* Sn2GeSe6 in C2/m, sheet, 2 layers: PET-OMAD-S+D3(BJ) (machine-learned potential) cleavage energy 0.62 J/m²
* CuBi in P6<sub>3</sub>/mmc, antimony on the bismuth site (Sb<sub>Bi</sub>), 1 of 16 replaced: DFT (PBEsol) (remark: doubtful: the average over energy may be far from the value at the Fermi level itself, and can even change the other way) density of states within about 0.4 eV of the Fermi energy 0.412 states/eV per atom
* Ru<sub>2</sub>Ni<sub>3</sub>Si<sub>10</sub> in Immm: DFT-LDA volume 13.5 Å^3/atom
* BiSbTe<sub>3</sub> in R3m: r2SCAN+D3(BJ) calculated minimum direct energy gap 0.248 eV
* theta-Al<sub>2</sub>O<sub>3</sub> (100), d<sub>slab</sub> = 17.4 Å: r2SCAN meta-GGA IP 7.12 eV
* InTe in P6<sub>3</sub>/mmc, nanosheet, 1L: PBEsol+D3 CBM depth below vacuum 3.69 eV
* MgNiF<sub>4</sub> in Cmmm: SevenNet-l3i5 (machine-learned potential) volume 11.5 Å^3/atom
* CoSbO<sub>4</sub> (100) in I-4m2, d<sub>slab</sub> = 3.9 Å: DFT (PBE) (remark: doubtful) maximum site-projected spin moment 1.611 μB
* ScGeSbTeSe<sub>3</sub> in Pm: DFT (PBE) calculated E<sub>gap</sub> 0.00 eV
* PbLa2O4 in Cmcm: r2SCAN meta-GGA hole eff. mass (directional harmonic avg.) 1.129 m₀
* SnS in Pnma: SevenNet-0 (machine-learned potential) volume 25.6 Å^3/atom; vs experiment: volume 24.31 Å³/atom (diffraction)
* Li4GeSiS6 in Cm, (010) surface, 11.8 Å film: HSEsol calculated E<sub>gap</sub> 3.47 eV
* HfN (11-20) in P6<sub>3</sub>mc, d<sub>slab</sub> = 6.9 Å: DFT (PBEsol) E<sub>surf</sub> 1.41 J/m²
* GaAl3P3As in Pmm2, neutral P vacancy (site 3 of 3), 32-atom cell: DFT (PBE) (remark: doubtful) net μ<sub>spin</sub> per cell 0.339 μB, maximum site-projected spin moment 0.044 μB
* WO<sub>3</sub> in P-42<sub>1</sub>m, neutral interstitial lithium (Li<sub>i</sub>), tungsten-rich, 32 atoms/cell: DFT (PBE) E<sub>f</sub> -2.37 eV
* Li<sub>2</sub>MnCoP<sub>2</sub> in P-4m2, zinc on the cobalt site (Zn<sub>Co</sub>), 1 of 8 replaced: SevenNet-l3i5 (machine-learned potential) substitution energy E<sub>sub</sub> 0.75 eV
* MgZn<sub>3</sub>O<sub>4</sub> in Pm, neutral interstitial oxygen (O<sub>i</sub>), 32-atom host supercell, chemical potentials taken from the elemental phases: DFT (PBEsol) E<sub>f</sub> 1.27 eV
* GaPO<sub>4</sub> (100) in I-4, d<sub>slab</sub> = 4.9 Å: DFT (PBEsol) CBM depth below vacuum 5.20 eV
* CsNaF2 in R-3m, (11-20) surface, 3.8 Å film: HSEsol calculated E<sub>gap</sub> 6.31 eV
* Mn3Pd2Au in Cmmm: MACE-MPA-0 (machine-learned potential) (remark: doubtful: it relaxed to a cell whose proportions differ from the given one's by over 8%) volume 15.6 Å^3/atom
* Ge3Si3N8 in P-6: r2SCAN+rVV10 calculated largest gap near E<sub>F</sub> 3.630 eV, calculated HOMO-LUMO gap 3.630 eV
* LiAgTa<sub>2</sub>O<sub>6</sub> in R3, tin on the tantalum site (Sn<sub>Ta</sub>) (site 1 of 2), 1 of 8 replaced: r2SCAN meta-GGA net μ<sub>spin</sub> per cell 1 μB, maximum site-projected spin moment 0.157 μB
* Pt<sub>3</sub>IrSi<sub>4</sub> in Cm: r2SCAN meta-GGA average bond length from Ir to its 10 closest atoms 2.648 angstrom
* fcc Au (001), d<sub>slab</sub> = 6.1 Å: RPBE WF 4.95 eV; vs experiment: work function 5.47 eV (fcc, single crystal, (001) face)
* RuIr in P-6m2, (11-20) surface, 5.4 Å film: MACE-MPA-0 (machine-learned potential) E<sub>surf</sub> 3.18 J/m²
* ZrSnTe<sub>4</sub> in P-3m1: r2SCAN meta-GGA density of states within about 0.4 eV of the Fermi energy 0.292 states/eV per atom
* β-NaS (11-20), d<sub>slab</sub> = 11.1 Å: HSE06 hybrid DFT IP 4.74 eV
* PaCl<sub>5</sub> in C2/c, hafnium on the protactinium site (Hf<sub>Pa</sub>), 16.7% Hf-doped: HSEsol calculated largest gap near E<sub>F</sub> 2.624 eV, calculated HOMO-LUMO gap 0.897 eV, net μ<sub>spin</sub> per cell 1 μB, maximum site-projected spin moment 0.500 μB
* Ru3IrNi2Al6 in P4mm, neutral Al vacancy (next to 6 Al, 2 Ir, 2 Ni and 4 Ru), 24-atom cell, from the pure elements: PET-OMat-S (machine-learned potential) E<sub>f</sub> 3.53 eV
* δ′-NbN in P63/mmc, (10-10) surface, 10.2 Å film: DFT (PBE) WF 3.53 eV; vs experiment: NbN (phase not stated): work function 3.92 eV
* ZrTiSi<sub>2</sub> in Pmc2<sub>1</sub>: DFT (PBE) volume 16.4 Å^3/atom
* Ni in Fm-3m, (311) surface, 5.2 Å film: DFT (PBE) net spin moment 0.70 μ_B/atom